Ga2Al5 (No. 15) | r²SCAN | field gradient Vzz (Ga): -1.14 ×10²¹ V/m² | field gradient's asymmetry (Ga): 0.95 | quadrupole coupling size (Ga): 4.70 MHz | highest NQR line (Ga): 2.68 MHz
SrP2 (P21/m) | r²SCAN | field gradient Vzz (Sr): -1.19 ×10²¹ V/m² | field gradient's asymmetry (Sr): 0.37 | quadrupole coupling size (Sr): 8.75 MHz | highest NQR line (Sr): 1.44 MHz
2H-MoS2 | r2SCAN+rVV10 | field gradient Vzz (Mo): -7.77 ×10²¹ V/m² | field gradient's asymmetry (Mo): 0.00 | quadrupole coupling size (Mo): 4.13 MHz | highest NQR line (Mo): 1.24 MHz | field gradient Vzz (S): -5.61 ×10²¹ V/m² | field gradient's asymmetry (S): 0.00 [expt.: field gradient asymmetry = 0.01 (for Mo, by magic-angle-spinning NMR, on a powder), quadrupole coupling = 3.61 MHz (for Mo, for ⁹⁵Mo, by magic-angle-spinning NMR, on a powder)]
KEu(SO4)F (No. 2) | r²SCAN | field gradient Vzz (F): -2.88 ×10²¹ V/m² | field gradient's asymmetry (F): 0.53